Simulation summary

1. alpha-Zr (P63/mmc): rev-vdW-DF2 mean atomic volume 22.9 Å³ per atom; vs expt.: volume = 23.28 Å³/atom (diffraction)
2. AgSn2 (R-3m): PBEsol mean atomic volume 24.8 Å³ per atom
3. Al4AsS3 (I4/mmm): PBEsol mean atomic volume 17.0 Å³ per atom
4. Ni4Mg3In5 (P-43m): LDA mean atomic volume 18.2 Å³ per atom
5. Ba3MgO (Pm-3m): MS0 mean atomic volume 35.0 Å³ per atom
6. Te4O9 (R-3): rVV10 mean atomic volume 14.5 Å³ per atom; vs expt.: volume = 13.97 Å³/atom (diffraction)
7. HOF (P212121): SCAN+rVV10 mean atomic volume 8.4 Å³ per atom
8. RuPb (Pm-3m): PET-OMat-S (machine-learned potential) mean atomic volume 18.7 Å³ per atom